1. C3Sn5 (P-43m): MACE-MPA-0 (machine-learned potential) Voigt–Reuss–Hill shear modulus 31.29 GPa, Young's modulus E in the Hill approximation 85.24 GPa, elastic stiffness coefficient c11 129.6 GPa, elastic stiffness coefficient c12 89.91 GPa, elastic stiffness coefficient c44 42.47 GPa, isotropic Poisson ratio (VRH) 0.362
2. CoW5 (Cmmm), at a pressure of 5 GPa: EAM (force field) V/N 15.1 A^3/atom
3. WTe2, sheet: PET-OMAD-S (machine-learned potential) average two-dimensional elastic modulus E_2D 89.75 N/m
4. Cd5O6Zn (P-3m1), (0001) in-plane biaxial strain of +1.5%: PBEsol+D3 V/N 12.4 A^3/atom
5. BaHf2O6Sr (P4/mmm), under uniaxial strain of +2% in the [010] direction, other dimensions fixed: SevenNet-0 (machine-learned potential) strain energy E_s 5.122 meV/atom, uniaxial normal stress (compression negative) 5.561 GPa
6. wurtzite TeZn: PET-OMAD-S (machine-learned potential) elastic stiffness coefficient c44 19.92 GPa, isotropic Poisson ratio (VRH) 0.292, longitudinal wave velocity of the polycrystalline aggregate 3.723 km/s, v_t (polycrystal) 2.016 km/s, Debye characteristic temperature from elastic data 220.5 K [experiment: TeZn (F-43m): Poisson's ratio = 0.3 (isotropic average of measured elastic constants), longitudinal speed of sound = 3.8 km/s (298 K); TeZn (phase not stated): Debye temperature = 220 K (calorimetric, T to 0 limit, from fit to heat capacity data)]
7. ordered Ga0.5Al0.5P (Pmn21): GGA-PBEsol harmonic mean of the directional hole effective masses 0.273 m_e
8. Br3F3La2 (P-6): GGA-PBEsol (remark: without LO-TO splitting) top zone-centre optical mode 343 cm^-1
9. marcasite-type CrSb2: GGA-PBEsol lattice parameter a 6.022 angstrom, cell parameter along the b axis 6.763 angstrom, cell length c 3.149 angstrom, volumetric mass density 7.653 g cm⁻³, mean NN distance 2.653 angstrom [experiment: a = 6.02 Å (γ oP6, on the paper's own axes), density = 7.24 g/cm³ (loellingite)]
10. TaSe2, sheet, -1% uniaxial strain in its plane, at right angles to a shortest lattice vector: PW91 DOS near E_F (about ±0.2 eV) 0.797 states/eV per atom
11. InAl2GaS6 (R3), +3.6% biaxial strain in the (11-20) plane, other dimensions held: LDA mean NN distance 2.430 angstrom, minimum distance from Al to its nearest neighbors 2.394 angstrom, d_max from Al to its first coordination shell 2.546 angstrom
12. NbO6Pb2Sn (P4/mmm): GGA-PBEsol V/N 13.5 A^3/atom
13. NbO6Pb2Ti (P4/mmm): r²SCAN DOS near E_F (about ±0.2 eV) 0.239 states/eV per atom
14. vacancy-ordered double perovskite Br6Rb2Sn, under biaxial strain of -2.25% in the (001) plane, other dimensions fixed: r²SCAN calculated E_g (direct) 1.518 eV
15. AuPdGa2 (Fm-3m): GGA-PBE V/N 16.2 A^3/atom
16. AsIn3Sb2 (Imm2): MACE-MPA-0 (machine-learned potential) V/N 33.9 A^3/atom
17. CrAlO2Cl2 (Pmm2), +3% uniaxial strain along [010]: SCAN conduction-band effective mass 1.45 m_e
18. InS6Sr2V (Pmm2): PET-OMAD-S (machine-learned potential) V/N 23.9 A^3/atom
19. P2Pd (C2/c): SevenNet-l3i5 (machine-learned potential) B_0 78 GPa
20. ZrTa4C5 (R-3m): GGA-PBEsol V/N 11.3 A^3/atom
21. PbSi (F-43m): PET-OMat-S (machine-learned potential) Voigt–Reuss–Hill shear modulus 27.62 GPa, Young's modulus E in the Hill approximation 67.34 GPa, elastic stiffness coefficient c11 66.50 GPa, elastic stiffness coefficient c12 26.68 GPa, elastic stiffness coefficient c44 34.39 GPa
22. O5Ta2 (Cmmm): GLLB-SC harmonic mean of the directional hole effective masses 2.583 m_e
23. TaMo2 (I4/mmm): GGA-PBE enthalpy of formation -0.17 eV per atom
24. defect chalcopyrite Al2Se4Zn, uniaxial [001] strain of -1%: GGA-PBE V/N 24.8 A^3/atom [experiment: unstrained Al2Se4Zn (I-4): volume = 23.58 Å³/atom (diffraction)]